Compound	Space group	experimental value	Theory	Result
hcp holmium	-	a = 3.577, c = 5.616 Å (α, hcp)	BEEF-vdW	unit cell dimension a 3.592 Å; cell length c 5.587 Å
spinel zinc thiochromite	Fd-3m	a = 9.9 Å (spinel)	HSEsol	unit cell dimension a 9.916 Å
Mn5Si3-type Zr5Si3	P63/mcm	a = 7.87, c = 5.547 Å (Mn5Si3 type)	revTPSS	unit cell dimension a 7.954 Å; cell length c 5.530 Å
Cs2MgGe3Se8	P212121	a = 7.663, b = 12.724, c = 17.772 Å (293 K, diffraction, on the paper's own axes)	GGA-PBEsol	unit cell dimension a 7.646 Å; length of lattice vector b 12.755 Å; cell length c 17.661 Å
Pb4V2O4(Se2O5)(SeO3)4	Fdd2	a = 12.215, b = 25.029 Å (single crystal, 296 K, single-crystal X-ray diffraction, on the paper's own axes)	r²SCAN	unit cell dimension a 12.318 Å; length of lattice vector b 25.007 Å; cell length c 13.100 Å
K2Sn2S5	C2/c	-	HSEsol	unit cell dimension a 11.020 Å; length of lattice vector b 7.787 Å; cell length c 11.503 Å; β 108.19 degrees
LuCo3B2	P6/mmm	a = 4.959, c = 3.035 Å (diffraction)	HSEsol	unit cell dimension a 4.961 Å; cell length c 2.889 Å
pyrite-type ruthenium disulphide	-	a = 5.61 Å (laurite)	GGA-PBE	unit cell dimension a 5.649 Å
NaCl-type strontium selenide	-	a = 6.246 Å (rock salt)	BEEF-vdW	unit cell dimension a 6.343 Å
ytterbium titanate	Fd-3m	a = 10.091 Å (diffraction)	optB86b-vdW	unit cell dimension a 10.055 Å
β1-trinickel silicide	-	a = 3.506 Å (β1, AuCu3 type)	OFR2	unit cell dimension a 3.461 Å
barium zinc pyrophosphate	P-1	-	r2SCAN0	unit cell dimension a 5.290 Å; length of lattice vector b 7.332 Å; cell length c 7.561 Å; interaxial angle alpha 102.57 degrees; β 92.44 degrees; angle between the a and b axes 94.20 degrees